Simulation summary

formula	symmetry	case	method	remark	result	experiment
LiCaGaAs2	P3m1	(11-20) slab, 8.3 Å slab	DFT-PBEsol	-	ionization potential (IP) 4.2 eV	-
HfTe2	P63mc	-	vdW-DF-C09	doubtful: it includes the strain energy of another functional's geometry	enthalpy of formation -0.8 eV per atom	-
Cu2GaAlO4	P-3m1	Sn(Al) center, (0001)-oriented, in-plane biaxial strain of -1.2%, 1 of 4 sites doped	MACE-MPA-0 (machine-learned potential)	-	energy of substitution 5.7 eV	-
Ga2AlP3	P3m1	(11-20) slab, 5.8 Å slab	DFT-PBEsol	-	calculated minimum vertical band gap 0.573 eV	-
ordered GeS0.5Se0.5	P21/m	2D form, 2-layer stack	HSE06@PBE	-	conduction band minimum below the vacuum level 3.3 eV	-
Ga2AlN3	P3m1	(11-20) slab, 8.0 Å slab	WC	-	ionization potential (IP) 5.6 eV	-
HfMn3Fe3SiGe5	P2	-	PET-OMat-S (machine-learned potential)	-	bulk modulus K 136 GPa	-
NbWSe3Te	P3m1	vanadium at the Nb position, 1 of 4 replaced	DFT-r2SCAN	-	density of states N(E) averaged over approximately E_F ± 0.4 eV 0.252 states/eV per atom; spin polarisation of the electronic states near the Fermi level -28.37 %; total magnetic moment per cell 3.607 μB; highest spin moment of any atom 1.465 μB	-
TiGa3	Pm-3m	(111) slab, 6.8 Å slab	DFT-r2SCAN	-	density of states N(E) averaged over approximately E_F ± 0.2 eV 0.523 states/eV per atom	-
Mg6CuSn	Amm2	-	revPBE	-	density of states N(E) averaged over approximately E_F ± 0.4 eV 0.392 states/eV per atom	-
Hf8N5	P-4m2	P(N) center (site 3 of 4), 1 of 10 replaced	r2SCAN+rVV10	doubtful: it includes the strain energy of another functional's geometry	energy of substitution 3.3 eV	-
4H-silicon carbide	-	Bi(Si) center (site 2 of 2), 1 of 16 replaced	DFT-r2SCAN	-	energy of substitution 7.0 eV	-
AuGaGeTe2Se2	C2	-	PBE+D3(BJ)	-	electron band mass 0.06 m₀	-
Ba2SrPbO	P4/mmm	Zr(Sr) center, biaxial ε_∥ = +3.6% on (001), 25% Zr	DFT-PBE	-	unit-cell edge length a 5.704 angstrom; length of lattice vector c 5.060 angstrom; mean dopant-site bond length (CN = 2) 2.068 angstrom; relative change in mean atomic volume -1.865 %	-
Ga3P2Sb	P3m1	(11-20) slab, 6.0 Å slab	DFT-PBE	-	calculated minimum vertical band gap 0.267 eV	Ga3P2Sb (alloy, F-43m): band gap 1.7 eV (film, spectroscopic ellipsometry)
GaAlN2	P3m1	-	DFT (LDA)	-	calculated bandgap energy 3.1 eV	-
Bi2Sb2STe5	Pm	Br(S) center, 1 of 4 replaced	r2SCAN+D3(BJ)	-	unit-cell edge length a 7.411 angstrom; lattice constant b 4.355 angstrom; length of lattice vector c 10.54 angstrom; mean dopant-site bond length (CN = 3) 3.124 angstrom; relative change in mean atomic volume 0.979 %	-
Li2BaGa2	I4/mmm	(100) slab, 7.4 Å slab	WC	doubtful	density of states N(E) averaged over approximately E_F ± 0.2 eV 0.431 states/eV per atom	-
cubic zirconia	Fm-3m	-	MACE-MPA-0 (machine-learned potential)	-	cell volume per atom 11 Å³/atom	volume 10.99 Å³/atom (diffraction)
BiSbSe2Te	C2/m	2D form, 2-layer stack	HSEsol	-	conduction band minimum below the vacuum level 4.8 eV	-
ScNbH2	Pmmm	-	DFT-PBE	-	density of states N(E) averaged over approximately E_F ± 0.4 eV 0.448 states/eV per atom	-
TiWO5	Pmn21	-	DFT-PBE	-	electron band mass 0.81 m₀	-
gamma-TaNO	-	-	vdW-DF-cx	-	enthalpy of formation -2.2 eV per atom	-
Ni3Sn3Bi	Cm	(010) slab, 6.1 Å slab	DFT-PBEsol	-	surface energy per unit area 1.1 J/m^2	-